{"formula": "ZrCl4", "sg": "P2/c", "xc": "GLLB-SC", "remark": "doubtful", "m_e* [m₀]": 2.87}
{"formula": "MnZnSb2O7", "sg": "C2", "case": "-0.8% uniaxial strain along [010]", "xc": "GGA-PBE", "net spin moment [μB per atom]": 0.5}
{"formula": "orthorhombic AgSb2Au", "sg": "Cmmm", "xc": "GGA-PBE", "density of electronic states g(E) within roughly 0.2 eV on either side of the Fermi level [states/eV per atom]": 0.402, "Fermi velocity averaged over the Fermi surface [10⁵ m/s]": 11.69}
{"formula": "monoclinic In6AsSb5", "sg": "Cm", "xc": "PET-MAD-S 1.6 (machine-learned potential)", "lowest zone-center optical phonon frequency (negative if imaginary) [1/cm]": 36.80}
{"formula": "tetragonal RbAlF4", "sg": "P4/mbm", "xc": "PW91", "remark": "doubtful: it includes the strain energy of another functional's geometry", "E_f [eV atom⁻¹]": -3.4}
{"formula": "CuPt-ordered InGaSb2", "sg": "R3m", "xc": "r²SCAN", "atomic volume [Å3/atom]": 32}
{"formula": "B20 CoSi", "sg": "P213", "xc": "r²SCAN", "atomic volume [Å3/atom]": 11}
{"formula": "hexagonal Sc2AlAs3", "sg": "P-6m2", "xc": "optB88-vdW", "atomic volume [Å3/atom]": 21}
{"formula": "orthorhombic Ga2AlB2N5", "sg": "Imm2", "case": "(001)-plane biaxial strain: -1.2%", "xc": "rVV10", "remark": "without LO-TO splitting", "ω_max(Γ) [1/cm]": 983}
{"formula": "rhombohedral CdAl4As4S", "sg": "R3m", "xc": "PET-OMat-S (machine-learned potential)", "atomic volume [Å3/atom]": 24}
{"formula": "rock-salt SnAs", "sg": "Fm-3m", "xc": "r²SCAN", "atomic volume [Å3/atom]": 24}
{"formula": "InGaAlSb3", "sg": "P3m1", "xc": "LAK", "hole eff. mass (directional harmonic avg.) [m₀]": 0.110}
{"formula": "TiSi2O6", "sg": "C2", "xc": "GGA-PBE", "atomic volume [Å3/atom]": 15}
{"formula": "beta-MgPd3", "sg": "Pm-3m", "xc": "GGA-PBE", "atomic volume [Å3/atom]": 16}
{"formula": "tetragonal RbCuAlN2", "sg": "P-4m2", "xc": "LDA", "E_f [eV atom⁻¹]": -0.4}
{"formula": "orthorhombic PbSrSn2O6", "sg": "Pmm2", "xc": "r²SCAN", "E_f [eV atom⁻¹]": -2.0}
{"formula": "Hg2STe", "sg": "P63mc", "xc": "PET-OMat-S (machine-learned potential)", "remark": "without LO-TO splitting", "ω_max(Γ) [1/cm]": 239}
{"formula": "hexagonal Zr3Ag4Ge2", "sg": "P-62m", "case": "(0001)-plane biaxial strain: -1%", "xc": "PET-OMat-S (machine-learned potential)", "atomic volume [Å3/atom]": 19}
{"formula": "rhombohedral TiFeO3", "sg": "R3c", "case": "uniaxial ε_[0001] = +2.4%, ε_⊥ = 0", "xc": "GGA-PBE", "mean NN distance [angstrom]": 1.944, "shortest Fe–neighbor distance in the first coordination shell [angstrom]": 2.074, "maximum first-shell bond length around iron [angstrom]": 2.135}
{"formula": "rhombohedral AlBAs2", "sg": "R3m", "case": "uniaxial [0001] strain of +3%", "xc": "PW91", "atomic volume [Å3/atom]": 19}
{"formula": "InY6Li", "sg": "P-6m2", "xc": "GGA-PBE", "B_0 [GPa]": 39}
{"formula": "hexagonal Zr5SiSn3", "sg": "P63/mcm", "xc": "GGA-PBEsol", "density of electronic states g(E) within roughly 0.4 eV on either side of the Fermi level [states/eV per atom]": 0.590}
{"formula": "tetragonal K2MnCoF6", "sg": "P4/mmm", "xc": "r²SCAN", "remark": "not the ground state", "net spin moment [μB per atom]": 0.8}
{"formula": "orthorhombic Li2BrCl", "sg": "Imma", "xc": "r²SCAN", "E_f [eV atom⁻¹]": -2.0}
{"formula": "rhombohedral CdZnSe2", "sg": "R3m", "xc": "LDA", "computed band gap [eV]": 0.7, "observed": "CdZnSe2 (alloy, F-43m): band gap = 2.1 eV (experimental value quoted from Adachi's 2009 compilation)"}
{"formula": "monoclinic MgHgZnTe3", "sg": "Cm", "xc": "r²SCAN", "m_e* [m₀]": 0.11}
{"formula": "orthorhombic NbHfSi2", "sg": "Pmmn", "xc": "PET-OMAD-S (machine-learned potential)", "atomic volume [Å3/atom]": 16}
{"formula": "rhombohedral PbGeSe3", "sg": "R3m", "case": "cell parameters taken from PbSiSe3", "xc": "rev-vdW-DF2", "mean NN distance [angstrom]": 2.673, "mean bond length between the Ge site and its 6 nearest neighbours [angstrom]": 2.603}
{"formula": "orthorhombic La2PtSi6", "sg": "Amm2", "xc": "GGA-PBEsol", "E_f [eV atom⁻¹]": -0.6}
{"formula": "tetragonal Co4SO7", "sg": "I-4m2", "xc": "r²SCAN", "net spin moment [μB per atom]": 0.0}
{"formula": "monoclinic W2MoGeSi5", "sg": "Cm", "case": "(100)-plane biaxial strain: +1%", "xc": "MACE-MPA-0 (machine-learned potential)", "E(ε) − E(0) [meV per atom]": 4.887, "average in-plane normal stress (+ tensile, − compressive) [GPa]": 5.561}
{"formula": "zircon-type LaVO4", "case": "(100)-plane biaxial strain: +3%", "xc": "PET-OMat-S (machine-learned potential)", "E(ε) − E(0) [meV per atom]": 20.08, "average in-plane normal stress (+ tensile, − compressive) [GPa]": 6.349}